At the r2SCAN meta-GGA level, TaSiC<sub>2</sub> (P6<sub>3</sub>mc) (at 12 GPa) shows a theoretical band gap E<sub>g</sub> of 0.00 eV. According to HSE06@PBE, ZrGeO<sub>4</sub> (I-4m2) (-1.5% biaxial strain in the (110) plane) has a theoretical band gap E<sub>g</sub> of 4.69 eV. According to B3LYP, CdHg2Se3 (Imm2) has a theoretical band gap E<sub>g</sub> of 0.35 eV. At the DFT (PBE) level, Ti<sub>2</sub>Nb<sub>3</sub>N<sub>5</sub> (P-6m2) (+1.6% biaxial strain in the (0001) plane) shows a theoretical band gap E<sub>g</sub> of 0.00 eV. At the PBE+D3(BJ) level, WSTe (R3m) shows a theoretical band gap E<sub>g</sub> of 0.53 eV. At the HSE03 level, GeBiSb<sub>3</sub>Te<sub>7</sub> (P3m1) shows a theoretical band gap E<sub>g</sub> of 0.60 eV. According to SCAN, Mn<sub>2</sub>ReCSn (P4/mmm) (+1% biaxial strain in the (001) plane, other dimensions held) has a theoretical band gap E<sub>g</sub> of 0.00 eV. According to DFT (PBEsol), MgHgZnTe3 (P3m1) has a theoretical band gap E<sub>g</sub> of 0.00 eV. At the HSE06@PBE level, Bi2STe2 (R3m) (at 3 GPa) shows a theoretical band gap E<sub>g</sub> of 0.82 eV. Measurements on Bi2STe2 (R-3m) at ambient pressure find a band gap of 0.22 eV (polycrystal, from the Seebeck coefficient against temperature). At the WC level, ZrGe<sub>2</sub>N<sub>4</sub> (R3m) (+3% uniaxial strain along [0001]) shows a theoretical band gap E<sub>g</sub> of 0.68 eV. At the GW (G₀W₀@PBE) level, α-GeSe (-1.5% uniaxial strain along [001]) shows a theoretical band gap E<sub>g</sub> of 1.08 eV. Experiment gives unstrained GeSe (Pnma) a band gap of 1.2 eV (optical). According to TPSS, 3R-MoS2 (R3m) has a theoretical band gap E<sub>g</sub> of 0.77 eV.